First-principles data

When NaScO2 (I41/amd) (at 3 GPa) is calculated with HSE06, the calculated band gap is 5.33 eV.
We ran HSE06@PBE on BaPbHf2O6 (I-42m) and found that its calculated band gap is 4.63 eV.
When hexagonal Li3Sb (lattice parameters set to Li3Bi values) is calculated with GW (G0W0 from PBE), the calculated band gap is 1.20 eV. Experiment gives unstrained Li3Sb (α, Na3As type, P63/mmc) a band gap of 1.0 eV (thermal gap, approximate).
When orthorhombic NaTaO3 (Pnma) (uniaxially strained by +2% along [001]) is calculated with HSE06@PBE, the calculated band gap is 4.31 eV. When unstrained NaTaO3 (Pnma) is measured, the optical gap is 4.0 eV (at room temperature, from the onset of optical absorption).
When GeSiO4 (I-4) (ε_biax = -1% in the (001) plane) is calculated with PBEsol, the calculated band gap is 4.58 eV.
We ran LDA on SnPbSTe (R3m) and found that its calculated band gap is 0.19 eV.
When HfSiC2 (R3m) (ε_biax = +2.25% in the (0001) plane) is calculated with HSE06@PBE, the calculated band gap is 2.14 eV.
We ran r2SCAN on HfTiO4 (C2/m) (ε_biax = +1.5% in the (001) plane) and found that its calculated band gap is 3.72 eV. In the lab, HfTiO4 (orthorhombic, Pbcn) shows an optical gap of 3.42 eV (nanostructure, nanocrystalline sputtered film, allowed indirect transition, optical transmission).
We ran HSE06@PBE on Mg3Hg5S7Se (P3m1) and found that its calculated band gap is 0.82 eV.
When perovskite-type RbNbO3 (Amm2) (ε_biax = +2% in the (001) plane) is calculated with PBEsol, the calculated band gap is 2.15 eV.
When KBaI3 (Pnma) is calculated with HSE06@PBE, the calculated band gap is 4.80 eV.
We ran PBEsol on In6Se7 (P2_1/m) (uniaxial [010] strain of +1.6%, laterally clamped) and found that its calculated band gap is 0.00 eV. In experiments on unstrained In6Se7 (monoclinic, In6Te7 type, P21/m), the band gap is 0.34 eV (indirect).
We ran HSEsol on Al3Sb2As (P3m1) and found that its calculated band gap is 1.10 eV.
We ran SCAN on Ni6Ag2BiSb (Pmm2) and found that its calculated band gap is 0.00 eV.
We ran HSE06 on CaSrFeBiO6 (F-43m) (pressure: 4 GPa) and found that its calculated band gap is 0.00 eV.
When SnSiO4 (C2) (ε_biax = -1.5% in the (100) plane) is calculated with PBE, the calculated band gap is 2.50 eV.
We ran PBEsol on FeCoB (Fmmm) and found that its calculated band gap is 0.00 eV.
When Ge2Bi2Te5 (Cm) (ε_biax = -1% in the (010) plane) is calculated with LDA (remark: doubtful: the gap is so narrow that the bands may be crossed or inverted), the calculated band gap is 0.08 eV.
We ran optB88-vdW on Ga3As2Sb (F222) (Imm2 configuration) and found that its calculated band gap is 0.00 eV.
We ran PBE on Ni8CN (P4/mmm) (ferromagnetic order) and found that its calculated band gap is 0.00 eV.
We ran r2SCAN on ScInN2 (R-3m) (pressure: 6 GPa) and found that its calculated band gap is 2.28 eV.
When ZnS (P3m1) (-3.6% biaxial strain in the (0001) plane, other dimensions held) is calculated with r2SCAN, the calculated band gap is 2.95 eV. As measured, unstrained ZnS (sphalerite, F-43m) has a band gap of 3.6 eV.
We ran WC on CaAgZn (C2/m) (+1.5% biaxial strain in the (001) plane, other dimensions held) and found that its calculated band gap is 0.00 eV.
We ran PBE+D3(BJ) on YPSe2Te2 (P-6m2) and found that its calculated band gap is 0.00 eV.